tetragonal Sn2Nb in I4/mcm, (1 0 1) face, 8.6 Å thick layer / HSE06 / calculated band-gap energy 0.00 eV [experimental value: bulk Sn2Nb (Fddd): band gap 0 eV (a metal, no gap)]
Ta3WRu2 in P4/mmm, (101) surface, 12.0 Å film / WC / vacuum work function 4.33 eV
tetragonal Ga5RuY in P4/mmm, neutral Ru-on-Y antisite, 28-site supercell / HSE06 / D(E) averaged from about 0.4 eV below to about 0.4 eV above E_F 0.367 states/eV per atom
hexagonal AuTi4AsN2 in P-6m2, substitutional Sn on the As site, site fraction 1/4 / optB88-vdW (remark: doubtful: it includes the strain energy of another functional's geometry) / substitution energy E_sub 1.83 eV
monoclinic ordered Hf0.75Ti0.25O2 in Pm / HSE06 / a-axis lattice constant 5.520 Å / lattice constant b 3.298 Å / cell length c 6.393 Å
tetragonal InZn2Mg3 in P4/mmm / PET-OMat-S (machine-learned potential) / enthalpy of formation -0.08 eV/atom
monoclinic ordered GaP0.4As0.4Sb0.2 in C2, (1 0 0) face, 8.9 Å thick layer / HSE06 / ionization potential 4.97 eV
CoCuSnBi in P3m1 / HSE06 / D(E) averaged from about 0.4 eV below to about 0.4 eV above E_F 0.440 states/eV per atom
Cs2Li2HfSe4 in C222, Ba substituting for Cs, 1 in 8 / PBEsol (remark: doubtful: the moment doesn't fit the electron count, so bands are partly filled on this k-mesh) / total magnetic moment per cell 0.554 Bohr magnetons / highest spin moment of any atom 0.084 Bohr magnetons
monoclinic MnLi2TeO6 in C2, neutral H interstitial, 30-site supercell / MS1 / total magnetic moment per cell 10 Bohr magnetons / highest spin moment of any atom 3.635 Bohr magnetons
rhombohedral La2AsTe in R-3m, neutral vacancy on the As sublattice, 28-atom supercell, referenced to the pure elements / MACE-MPA-0 (machine-learned potential) / formation enthalpy 4.13 eV
trigonal CrMoWC3 in P3m1 / PBEsol / bulk modulus K 377 GPa
monoclinic AlCoSi in P2_1/m, substitutional Pd on the Co site, site fraction 1/12 / HSE06 / substitution energy E_sub -0.23 eV
Ta5W6Mo in Immm / HSE06 (remark: doubtful: it includes the strain energy of another functional's geometry) / enthalpy of formation -0.09 eV/atom
GaAl3As2Sb2 in P3m1, Hg substituting for Ga, 1 in 4 / vdW-DF3-opt2 (remark: doubtful: it includes the strain energy of another functional's geometry) / substitution energy E_sub 1.01 eV
tetragonal Pt8Mn in I4/mmm / BEEF-vdW / calculated band-gap energy 0.00 eV
orthorhombic Pt5RhY2 in Pbam, neutral Pt-on-Y antisite, 32-site supercell / r2SCAN+SOC / D(E) averaged from about 0.4 eV below to about 0.4 eV above E_F 0.789 states/eV per atom
Rh2Ni in Pmmn / r2SCAN+rVV10 / D(E) averaged from about 0.2 eV below to about 0.2 eV above E_F 1.115 states/eV per atom / spin polarization near the Fermi level -11.33 % / highest spin moment of any atom 0.888 Bohr magnetons
Mo2SSe2Te, Sb substituting for Te in a sheet, 12.5% Sb / LDA (remark: doubtful) / electron affinity χ 5.23 eV
orthorhombic Ga4Cu2YCa in Amm2, (1 1 0) face, 8.9 Å thick layer / vdW-DF3-opt1 / calculated band-gap energy 0.00 eV
orthorhombic InBi3Se6 in Cmc2_1, substitutional Cd on the In site, site fraction 1/4 / r2SCAN / calculated largest energy gap near the Fermi level 1.107 eV / calculated E_LUMO − E_HOMO 0.000 eV [experimental value: Bi1.5In0.5Se3 (alloy, R-3m): band gap 0.6 eV (film, optical)]
zinc-blende CdSe in F-43m, Sb substituting for Cd, 1 in 16 / PBEsol / calculated largest energy gap near the Fermi level 0.736 eV / calculated E_LUMO − E_HOMO 0.000 eV [experimental value: undoped CdSe (zincblende, F-43m): band gap 1.7 eV (300 K)]
BeZn4Te5 in R3m, Bi substituting for Zn (site 3 of 4), 1 in 16 / r2SCAN / substitution energy E_sub 3.04 eV
monoclinic BiY4AsTe2 in P2/m / MGGAC / D(E) averaged from about 0.4 eV below to about 0.4 eV above E_F 0.369 states/eV per atom
BiNbO4 in I41/a, (001) surface, 8.4 Å film / r2SCAN / surface formation energy 0.64 J/m^2
Ba3Ga2 in P4/mbm, neutral Kr interstitial, 30-atom cell, Ba-rich / PET-OMat-S (machine-learned potential) / formation enthalpy 0.08 eV
tetragonal NbLaO4 in I4_1/a / vdW-DF3-opt2 / calculated largest energy gap near the Fermi level 4.210 eV / calculated E_LUMO − E_HOMO 4.210 eV [experimental value: NbLaO4 (monoclinic fergusonite, C2/c): band gap 4.35 eV (powder, UV-vis diffuse reflectance)]
rhombohedral ZnSiO3 in R3m / PBEsol / elastic constant C13 124.7 GPa / elastic constant C33 438.6 GPa / elastic constant C44 87.13 GPa / Poisson's ratio (Voigt–Reuss–Hill average) 0.352
Y2ScGa9 in P4/mmm, neutral Ga vacancy (site 1 of 4), 24-atom cell / HSE06 / D(E) averaged from about 0.4 eV below to about 0.4 eV above E_F 0.323 states/eV per atom
tetragonal InZnAg5 in P4/mmm, neutral vacancy on the Ag sublattice (11-fold site), 28-site supercell / HSE06 / D(E) averaged from about 0.4 eV below to about 0.4 eV above E_F 0.296 states/eV per atom
tetragonal Ag7MgBa2 in P-4m2, substitutional Au on the Mg site, site fraction 1/4 / r2SCAN / substitution energy E_sub -0.40 eV
Zr2MoRh in Fm-3m, neutral Mo-on-Rh antisite, 32-atom cell, from the pure elements / r2SCAN / formation enthalpy 2.33 eV